DFT results

crystal & symmetry & observed & theory & result \\
\hline
Tl2MnBr3Cl & Immm & - & r2SCAN+U+rVV10 shifted to the HSE06 gap & refractive index at long wavelengths 2.07; electronic permittivity 4.31; refractive index at 589 nm 2.15; birefringence at long wavelengths 0.054; birefringence at 589 nm 0.062; Abbe number 20 \\
Bi2O2S & I4/mmm & - & r2SCAN & electrons per atom (filled shells, Bi 6s) 1.8; band centre from the valence band top (filled shells, Bi 6s) -9.11 eV; electrons per atom (filled shells, Bi 6p) 1.5; band centre from the valence band top (filled shells, Bi 6p) -4.08 eV; electrons per atom (filled shells, O 2p) 4.9; band centre from the valence band top (filled shells, O 2p) -3.63 eV \\
YAgSnS3 & Pnma & - & r2SCAN & formation energy -1.2 eV per atom \\
K2Co(H2P2O7)2·2H2O & P-1 & - & r2SCAN+U & magnetisation 0.098 T \\
Cs3PdCl7 & P4/mbm & - & r2SCAN+rVV10 shifted to the HSE06 gap & refractive index at 589 nm (across c) 2.18; refractive index at 589 nm (along c) 2.09 \\
C12H16Cl3N8Ru & C2/c & - & HSE06 & calculated band gap 2.1 eV \\
LaC6N9 & Cmcm & - & r2SCAN & field gradient Vzz (La) -10.8 ×10²¹ V/m²; field gradient's asymmetry (La) 0.28; quadrupole coupling size (La) 53.8 MHz; highest NQR line (La) 11.4 MHz \\
Tl2SrNpF8 & Pmmm & - & r2SCAN & nearest neighbours (Np–F) 2.22 Å; nearest neighbours (Sr–F) 2.48 Å; nearest neighbours (Tl–F) 2.67 Å \\
NbOCl3 & P-42_1m & volume 23.43 Å³/atom (diffraction) & r2SCAN+rVV10 & volume 23 Å³ per atom \\
Sr2BeHfS5 & Cmc2_1 & - & r2SCAN & volume 22 Å³ per atom \\
Pt2Ga & P6_3/mmc & - & r2SCAN & plasma frequency 5.50 eV; rms Fermi velocity 8.91 ×10⁵ m/s; resistivity times mean free path 14.7 ×10⁻¹⁶ Ω m²; lowest plasma frequency 3.70 eV; highest plasma frequency 6.20 eV; resistivity times mean free path along best axis 11.7 ×10⁻¹⁶ Ω m² \\
Ca3B2N4 & Pnnm & - & r2SCAN & elastic constant (C11) 195 GPa; elastic constant (C12) 45.0 GPa; elastic constant (C13) 48.7 GPa; elastic constant (C22) 156 GPa; elastic constant (C23) 78.9 GPa; elastic constant (C33) 144 GPa \\
SrInGa2 & Pnma & - & r2SCAN & plasma frequency 3.17 eV; rms Fermi velocity 5.47 ×10⁵ m/s; resistivity times mean free path 28.2 ×10⁻¹⁶ Ω m²; lowest plasma frequency 2.15 eV; highest plasma frequency 4.43 eV; resistivity times mean free path along best axis 15.5 ×10⁻¹⁶ Ω m² \\
Ti2TaB & Cmcm & - & r2SCAN & formation energy -0.4 eV per atom \\
Ca4PtGe3 & Pmm2 & - & r2SCAN & elastic constant (C11) 80.3 GPa; elastic constant (C12) 30.3 GPa; elastic constant (C13) 38.8 GPa; elastic constant (C22) 93.7 GPa; elastic constant (C23) 29.9 GPa; elastic constant (C33) 96.8 GPa \\
Ce5NiPb3 & P6_3/mcm & - & r2SCAN & mean Bader basin volume (Ce) 25.0 Å³; mean Bader basin volume (Ni) 23.2 Å³; mean Bader basin volume (Pb) 41.9 Å³ \\